DFT results

## Ba2AlBiO6 (No. 225)
SevenNet-0 (machine-learned potential) results
remark: without LO-TO splitting
highest-frequency Γ mode without LO–TO splitting: 565 cm-1

## ordered MoAs0.5P0.5 (No. 26)
GGA-PBEsol results
remark: without LO-TO splitting
highest-frequency Γ mode without LO–TO splitting: 387 cm-1

## PtCu3 (Pm-3m), +1.2% biaxial strain in the (001) plane
GGA-PBEsol results
remark: without LO-TO splitting
highest-frequency Γ mode without LO–TO splitting: 240 cm-1

## Au3Ag4 (No. 71), +3.6% uniaxial strain along [010], other dimensions held
GGA-PBEsol results
remark: without LO-TO splitting
highest-frequency Γ mode without LO–TO splitting: 144 cm-1

## Ca2CuO3 (No. 71), +1% uniaxial strain along [001]
HSE results
remark: without LO-TO splitting
highest-frequency Γ mode without LO–TO splitting: 663 cm-1
lab value: unstrained Ca2CuO3 (Immm): highest zone-centre phonon = 670 cm⁻¹ (powder, FTIR transmission)

## MnAlSi (Pnma)
GGA-PBEsol results
remark: without LO-TO splitting
highest-frequency Γ mode without LO–TO splitting: 510 cm-1

## β-GaS (P63/mmc)
rev-vdW-DF2 results
remark: without LO-TO splitting
highest-frequency Γ mode without LO–TO splitting: 354 cm-1
lab value: highest zone-centre phonon = 360.7 cm⁻¹ (β, 298 K, A1g mode, Raman)

## monoclinic Ba2BiTaO6, -2% uniaxial strain along [001]
GGA-PBEsol results
remark: without LO-TO splitting
highest-frequency Γ mode without LO–TO splitting: 768 cm-1

## CuAl (No. 221), +0.8% biaxial strain in the (001) plane
EAM (force field) results
remark: without LO-TO splitting
highest-frequency Γ mode without LO–TO splitting: 392 cm-1

## Fe6Co4NiPd (No. 12)
r²SCAN results
remark: doubtful: it relaxed to a cell whose proportions differ from the given one's by over 8%; without LO-TO splitting
highest-frequency Γ mode without LO–TO splitting: 320 cm-1

## Pb7Si3C4 (No. 160)
PET-MAD-S 1.6 (machine-learned potential) results
remark: without LO-TO splitting
highest-frequency Γ mode without LO–TO splitting: 1503 cm-1

## CdGaAlSSe3 (No. 1), +1% biaxial strain in the (001) plane
HSE results
remark: without LO-TO splitting
highest-frequency Γ mode without LO–TO splitting: 415 cm-1

## SrAg2Te2 (No. 164)
LDA results
remark: without LO-TO splitting
highest-frequency Γ mode without LO–TO splitting: 140 cm-1

## Ba4P2IBr (P2/m)
r²SCAN results
remark: without LO-TO splitting
highest-frequency Γ mode without LO–TO splitting: 230 cm-1

## ScCu4Cd (No. 216)
GGA-PBEsol results
remark: without LO-TO splitting
highest-frequency Γ mode without LO–TO splitting: 315 cm-1

## YScO2S (P4mm)
r²SCAN results
remark: without LO-TO splitting
highest-frequency Γ mode without LO–TO splitting: 572 cm-1

## La2PtSe (No. 166)
HISS results
remark: without LO-TO splitting
highest-frequency Γ mode without LO–TO splitting: 148 cm-1

## O (No. 63)
r²SCAN+D3(BJ) results
remark: without LO-TO splitting
highest-frequency Γ mode without LO–TO splitting: 1606 cm-1

## CuSbS (No. 12), at 3 GPa
PET-OMAD-S (machine-learned potential) results
remark: without LO-TO splitting
highest-frequency Γ mode without LO–TO splitting: 278 cm-1

## ordered Mg0.75Hg0.25Te (No. 215), at 2 GPa
GGA-PBEsol results
remark: without LO-TO splitting
highest-frequency Γ mode without LO–TO splitting: 280 cm-1

## MoIr (Cmmm)
r²SCAN results
remark: without LO-TO splitting
highest-frequency Γ mode without LO–TO splitting: 223 cm-1

## Au5Ag (No. 65), +1% uniaxial strain along [010]
r²SCAN results
remark: without LO-TO splitting
highest-frequency Γ mode without LO–TO splitting: 147 cm-1

## Zr3Rh (No. 223)
HSE results
remark: without LO-TO splitting
highest-frequency Γ mode without LO–TO splitting: 235 cm-1

## WTa5C6 (No. 21)
r²SCAN results
remark: without LO-TO splitting
highest-frequency Γ mode without LO–TO splitting: 739 cm-1

## NiAs-type IrSn, at 1.5 GPa
optB86b-vdW results
remark: without LO-TO splitting
highest-frequency Γ mode without LO–TO splitting: 176 cm-1

## HgZn4Se3Te2 (No. 160)
r²SCAN results
remark: without LO-TO splitting
highest-frequency Γ mode without LO–TO splitting: 230 cm-1

## LaScCu2Ga2 (P-3m1), at 3 GPa
HSE results
remark: without LO-TO splitting
highest-frequency Γ mode without LO–TO splitting: 240 cm-1

## Sc2SiO5 (No. 36)
HSE results
remark: without LO-TO splitting
highest-frequency Γ mode without LO–TO splitting: 1032 cm-1

## TaWB (No. 63)
HSE results
remark: without LO-TO splitting
highest-frequency Γ mode without LO–TO splitting: 630 cm-1

## CdZnSeTe (No. 156), -3% biaxial strain in the (0001) plane
Stillinger-Weber (force field) results
remark: without LO-TO splitting
highest-frequency Γ mode without LO–TO splitting: 318 cm-1

## ZrNbN2 (No. 174)
PET-MAD-S 1.6 (machine-learned potential) results
remark: without LO-TO splitting
highest-frequency Γ mode without LO–TO splitting: 675 cm-1

## MgZrRu4 (F-43m), on the lattice of MgZrFe4
HSE results
remark: without LO-TO splitting
highest-frequency Γ mode without LO–TO splitting: 325 cm-1